{"compound": "HfTiCr2Ge2", "space_group": "P-62m", "method": "DFT-r2SCAN", "formation enthalpy [eV/atom]": -0.46}
{"compound": "Ni3MoTi4", "space_group": "Pmma, orthorhombic", "method": "DFT-r2SCAN", "formation enthalpy [eV/atom]": -0.30}
{"compound": "ScMnN2", "space_group": "I41/amd, tetragonal", "method": "DFT-r2SCAN", "net magnetic moment μ [μB per atom]": 0.00}
{"compound": "Pd5CoTe4", "space_group": "C2, monoclinic", "method": "DFT-r2SCAN", "ρ_calc [g/cc]": 8.70, "decomposition energy ΔE_d (compound minus competing phases) [meV/atom]": 51, "cohesive energy [eV/atom]": 3.73, "N(E_F) [per eV per atom]": 0.40}
{"compound": "AgF", "space_group": "P63/mmc, hexagonal", "method": "DFT-r2SCAN", "mean atomic volume [Å3/atom]": 14.2, "experiment": "AgF (Fm-3m): volume = 14.89 Å³/atom (diffraction)"}
{"compound": "Fe2OCl4", "space_group": "C2/m", "method": "the RPA on the spins' coupling (on r²SCAN+U's orbitals)", "RPA energy difference ΔE = E(AFM) − E(FM) [meV per magnetic atom]": -232, "RPA cation–anion–cation exchange constant [meV]": -232.1}
{"compound": "Cu2CoScO5", "space_group": "P63mc", "method": "r²SCAN+U", "remark": "the magnetic order is undecided", "net magnetic moment μ [μB per atom]": 0.00}
{"compound": "NbCsN2", "space_group": "Fd-3m, cubic", "method": "DFT-HSE06", "formation enthalpy [eV/atom]": -0.85}
{"compound": "MnN2H4", "space_group": "P42/nmc, tetragonal", "method": "r²SCAN+rVV10", "bulk modulus B [GPa]": 28}
{"compound": "CuAuGeSe3", "space_group": "P21/c", "method": "r²SCAN+rVV10", "ρ_calc [g/cc]": 6.83, "decomposition energy ΔE_d (compound minus competing phases) [meV/atom]": 66, "cohesive energy [eV/atom]": 3.53}
{"compound": "ZrMgAg2O4 (11-1) surface", "space_group": "P2/m, monoclinic", "method": "DFT-r2SCAN", "γ_surf [J/m2]": 0.79}
{"compound": "OsScPb2O6", "space_group": "C2/m, monoclinic", "system": "transition: Néel", "method": "r²SCAN fit to orders, Monte Carlo", "T_N (fit to magnetic configurations) [K]": 99}